ordered Ga0.25Al0.75P0.25As0.75 (010) (Cm), film thickness 4.0 Å / r2SCAN meta-GGA / ionization energy 5.9 eV
Si3Ge2Sn (100) (Imm2), 4.1 Å thick hydrogen-passivated film / DFT (PBE) / ionization energy 4.8 eV
GaAlO3 (11-20) (R3c), film thickness 4.9 Å / DFT (PBE) / ionization energy 6.8 eV
InAl2As3 (100) (I-4m2), film thickness 8.2 Å / HSE06@PBE / ionization energy 5.5 eV
Mg3H2Cl4, (100) film, about 7 Å thick (on the ordered crystal's own axes), with Br for the outermost Cl / DFT (PBE) / ionization energy 7.2 eV
ruthenium ditelluride (001) (Pa-3), film thickness 12.8 Å / DFT (PBEsol) / ionization energy 4.9 eV
CaCdI4 (P2/m), 2D sheet, N = 2 layers / PBE+D3 / ionization energy 6.3 eV
ordered SnS1.5Se0.5, neutral Se vacancy defect in a sheet, supercell of 36 atoms / r2SCAN meta-GGA / ionization energy 6.0 eV
beta-silicon carbide (110), 13.9 Å thick hydrogen-passivated film / DFT-LDA / ionization energy 5.2 eV
α-PbO (P4/nmm), sheet, 2 layers / r2SCAN meta-GGA / ionization energy 4.4 eV
rutile TiO2 (P42/mnm), (100) surface, 11.5 Å film / HSE06 hybrid DFT / ionization energy 8.7 eV; vs measured: TiO2 (P42/mnm): ionisation energy 7.36 eV (single crystal, (001) face, photoelectron spectroscopy)
rock salt calcium selenide (001) (Fm-3m), film thickness 14.9 Å / DFT (PBE) / ionization energy 4.8 eV